Cs2Sc(HPO3)2Cl in P-3m1 by HSE06 → calculated minimum direct energy gap 6.51 eV
Na2PdC4 in C2/m by HSE06 → calculated minimum direct energy gap 2.92 eV, density 3.04 g/cc, energy relative to competing phases 392 meV/atom
Tl$_2$HgS$_2$ in P$\bar{1}$, triclinic by HSE06 → calculated minimum direct energy gap 1.43 eV
Cs$_3$InAs$_2$ in P2$_1$/c, monoclinic by HSE06 → calculated minimum direct energy gap 1.29 eV
CuPN2 in I-42d by HSE06 → calculated minimum direct energy gap 3.66 eV
rhombohedral lanthanum aluminum oxide in R$\bar{3}$c, rhombohedral by HSE06 → calculated minimum direct energy gap 5.52 eV, calculated fundamental gap including spin–orbit effects 5.48 eV, density 6.55 g/cc, energy relative to competing phases -44 meV/atom; vs experiment: band gap = 5.6 eV (single crystal, optical measurement), band gap = 5.6 eV (perovskite), density = 6.51 g/cm³ (pseudocubic perovskite, single crystal, 298 K)
Ta$_3$Ir$_4$In$_2$Sb$_3$ in P$\bar{4}$3m, cubic by r2SCAN+rVV10 → calculated minimum direct energy gap 0.50 eV
Rb$_2$MgI$_2$Cl$_2$ in I4/mmm, tetragonal by HSE06 → calculated minimum direct energy gap 4.66 eV, calculated fundamental gap including spin–orbit effects 4.32 eV
Fe$_2$Ga$_3$N$_5$ in Cmc2$_1$, orthorhombic by HSE06 → calculated minimum direct energy gap 3.51 eV, calculated fundamental gap including spin–orbit effects 3.42 eV
(NO)(B$_2$F$_7$) in P1, triclinic by HSE06 → calculated minimum direct energy gap 4.89 eV
Cu$_2$Be$_{13}$Te$_{14}$ in R3m, rhombohedral by HSE06 → calculated minimum direct energy gap 2.19 eV
Cu$_3$Ge$_5$P$_6$ in I$\bar{4}$3m, cubic by HSE06 → calculated minimum direct energy gap 1.13 eV